According to PET-MAD-S 1.6 (machine-learned potential), Se8 Sn4 Te2 Ti1 [#156] (remark: doubtful: it includes the strain energy of another functional's geometry) has an E_f of -0.49 eV/atom. According to r2SCAN, In2Si7 (indium silicide) [#162] has an E_f of 0.73 eV/atom. At the RPA@r2SCAN level, MgCuP (magnesium copper phosphide) [#129] shows an E_f of -0.52 eV/atom. At the PET-OMat-S (machine-learned potential) level, intermetallic Li8Sn [#139] shows an E_f of -0.18 eV/atom. At the r2SCAN level, anatase-type zirconium(IV) oxide shows an E_f of -3.76 eV/atom. When ZrO2 (P21/c) is measured, the formation enthalpy is -1101 kJ/mol (at 298.15 K). According to rSCAN, O6 Sb1 Y1 Zr1 [#162] (remark: doubtful: it includes the strain energy of another functional's geometry) has an E_f of -2.98 eV/atom. According to PBEsol, Ge6SiC [P3m1] has an E_f of 0.33 eV/atom. At the HSE06 level, intermetallic TiPtAl2 [#11] (remark: doubtful: it includes the strain energy of another functional's geometry) shows an E_f of -0.77 eV/atom. At the HSE06 level, intermetallic Mg2Au2Ga [#71] (remark: doubtful: it includes the strain energy of another functional's geometry) shows an E_f of -0.43 eV/atom. At the vdW-DF2 level, Ag4 Ca1 Ge2 S8 Sr1 [#16] (remark: doubtful: it includes the strain energy of another functional's geometry) shows an E_f of -0.84 eV/atom. According to rVV10, C2H8CdI2N4S2 [#14] has an E_f of -0.37 eV/atom. According to rMS-RPBEl, Nb3C4 [Immm] has an E_f of 0.27 eV/atom. According to r2SCAN, Ba2Al3GaO8 (barium aluminum gallium oxide) [#143] has an E_f of -3.10 eV/atom. At the BLYP level, intermetallic La6Pt2Au [#162] shows an E_f of -0.82 eV/atom. According to AM05, intermetallic PdCu4 [#71] (remark: doubtful: it includes the strain energy of another functional's geometry) has an E_f of -0.05 eV/atom. At the LDA level, Rb4HfTe4 (rubidium hafnium telluride) [#121] (remark: doubtful: it includes the strain energy of another functional's geometry) shows an E_f of -0.86 eV/atom. According to TM, In3 Sb2 Sc3 Se4 [#2] (remark: doubtful: it includes the strain energy of another functional's geometry) has an E_f of -0.87 eV/atom. According to MACE-MPA-0 (machine-learned potential), intermetallic Sr2CaAl7 [#115] has an E_f of -0.17 eV/atom. According to HSE06, SrCo2O3 [Cmmm] (remark: doubtful: it includes the strain energy of another functional's geometry) has an E_f of -1.74 eV/atom. According to PBEsol+D3(BJ), intermetallic Sr2Zn3Al5 [#115] (remark: doubtful: it includes the strain energy of another functional's geometry) has an E_f of -0.22 eV/atom. According to rVV10, ZrTi4Te10 (zirconium titanium telluride) [#164] has an E_f of -0.68 eV/atom. At the rev-vdW-DF2 level, TiReTe4 [P-3m1] shows an E_f of -0.21 eV/atom. At the PBEsol level, Ba3Al2O6 (barium aluminum oxide) [#139] shows an E_f of -2.89 eV/atom. Experimentally, Ba3Al2O6 (Pa-3) has a formation enthalpy of -845.58 kcal/mol (298 K). At the r2SCAN level, intermetallic Mg3Pt4Al [#139] shows an E_f of -0.98 eV/atom. At the r2SCAN+rVV10 level, P2 S6 V1 [#146] (remark: doubtful: it includes the strain energy of another functional's geometry) shows an E_f of -0.56 eV/atom. According to PBEsol, As1 Hg1 P1 Sr2 [#36] has an E_f of -0.91 eV/atom. According to LDA, Y2ScGaN4 (yttrium scandium gallium nitride) [#12] has an E_f of -1.66 eV/atom. At the HSE06 level, intermetallic TiRu5CoAl5 [#119] (remark: doubtful: it includes the strain energy of another functional's geometry) shows an E_f of -0.83 eV/atom. According to MACE-MPA-0 (machine-learned potential), Pb3SnBeTe5 (lead tin beryllium telluride) [#160] has an E_f of -0.24 eV/atom. According to r2SCAN, Ba1 Cr1 Fe1 O8 P2 [#146] has an E_f of -2.47 eV/atom. According to LDA, Ba5Mg [C2/m] (remark: doubtful: it includes the strain energy of another functional's geometry) has an E_f of 0.05 eV/atom. According to r2SCAN, intermetallic GaTlBi2 [#40] (remark: doubtful: it includes the strain energy of another functional's geometry) has an E_f of 0.09 eV/atom.